Computed values

With DFT (PBEsol), we obtain for a neutral vacancy on the Ti sublattice in CaLaO6Ti2 [R32] (40-atom cell) an average outward movement of the atoms coordinating the defect site of 0.160 Å and a maximum displacement of a host atom from its unrelaxed position of 0.671 Å. With HSEsol, we obtain for AlSiY (110) [I41md] (4.3 Å film) (remark: doubtful: it includes the strain energy of another functional's geometry) an E_surf of 1.3 J/m². With r²SCAN+D3(BJ), we obtain for As2SbSn4 (101) [I-42m] (5.2 Å film) an E_surf of 0.6 J/m². With PET-MAD-S 1.6+D3(BJ) (machine-learned potential), we obtain for a neutral vacancy on the Nb sublattice (site 6 of 6) in AsNb6P7Ta2 [Pm] (32-atom cell, from the pure elements) an E_f of 3.5 eV. Calculations on a (111) film of Al3Dy (about 7 Å thick, with Sc for the outermost Dy) with DFT (r2SCAN) (remark: doubtful) yield a net magnetization of 0.4 μB per atom. Calculations on the neutral C self-interstitial in CHfN3Ti3 [Amm2] (32-atom cell, from the pure elements) with DFT (LDA) (remark: doubtful: it includes the strain energy of another functional's geometry) yield an E_f of 4.6 eV. With DFT (r2SCAN), we obtain for CoCu5Pt4 (001) [P-1] (11.3 Å film) a net magnetization of 0.3 μB per atom. Experimentally, Al2Fe3Si3 (P-1) has a band gap of 0.18 eV (polycrystal, Arrhenius plot of resistivity). Calculations on Al2Fe3Si3 [P-1] with mTASK yield a calculated maximum bandgap in the neighbourhood of the Fermi energy of 0.516 eV and a calculated E_gap (HOMO-LUMO) of 0.516 eV.